formula  space group  system  method  result  measured
ZnBe₃Te₄  Pmn2₁  antimony at the tellurium position (SbTe)  r2SCAN, against HSE06's band edges  dopant acceptor level above the VBM 0.49 eV; energy separation between the deepest defect level and the nearest band edge 0.49 eV  -
NiSc₂O₄  P4₁22  -  r2SCAN+U  max. atomic moment 1.70 μB; saturation magnetisation μ_0M_s 0.00 T; energy change from FM to the most stable non-FM ordering -1 meV per magnetic atom  -
chalcopyrite CdSiAs2  I-42d  -  an optimally tuned hybrid (PBE-based, with a spin-orbit correction)  theoretical optimally tuned hybrid-functional separation between the lowest direct gap and the fundamental gap 0.00 eV  -
Fe₂TaAl  P4/mmm  -  r²SCAN  E_form -0.27 eV/atom  -
CoPt  C2/m  -  r²SCAN  ρ 15.78 g cm⁻³; energy above the convex hull of competing phases 55 meV per atom; cohesive energy (E_coh) 5.29 eV/atom; DOS at EF 0.64 per eV per atom  CoPt (P4/mmm): density 15.5 g/cm³ (permanent magnet grade)
AgCuVO₄  Pnma  -  r²SCAN  max. atomic moment 0.64 μB; saturation magnetisation μ_0M_s 0.00 T; energy change from FM to the most stable non-FM ordering -27 meV per magnetic atom  ordered moment 0.13 μB (for Cu, 0.13 K, neutron powder diffraction)
CsLu₂CuTeSe₃  P3m1  -  r2SCAN+rVV10  K0 52 GPa  -
Mg₄Cr₃TiN₈  R-3m  -  GGA-PBEsol  atomic volume 9.1 Å³/atom  -
Li₅ScF₈  P4₃32  -  r²SCAN  atomic volume 10.3 Å³/atom  -
Ca₂Ta₂O₇  Fd-3m  helium in an interstitial position (Heᵢ)  r²SCAN  binding energy of a single interstitial He atom -1.07 eV; V(host + one He atom) − V(host) 2.7 Å³; change in total magnetic moment of the cell on adding one He atom 0.00 μB  -
TlGeAsO6  P-31c  -  HSE  theoretical Eg (direct) 2.59 eV; theoretical Eg^SOC 2.50 eV  -
AlTeI  Pnma  -  HSE  theoretical E_gap 3.02 eV  -
(0001) ScHf₈Sn₃B₁₂ surface  P-3m1  -  the study of adsorption in HSE06 (starting from r2SCAN's structures)  adsorption energy E_ads of CO calculated with the HSE06 hybrid functional -0.73 eV  -
(110) CdSiP₂ chalcopyrite surface  -  -  r2SCAN+rVV10  ionization potential 5.75 eV  -
Na2LiAgO2  Ibam  -  r²SCAN  K0 63 GPa  -
(001) LiMnAl₂ surface  P4/mmm  -  r²SCAN  surface energy per unit area 0.90 J/m^2  -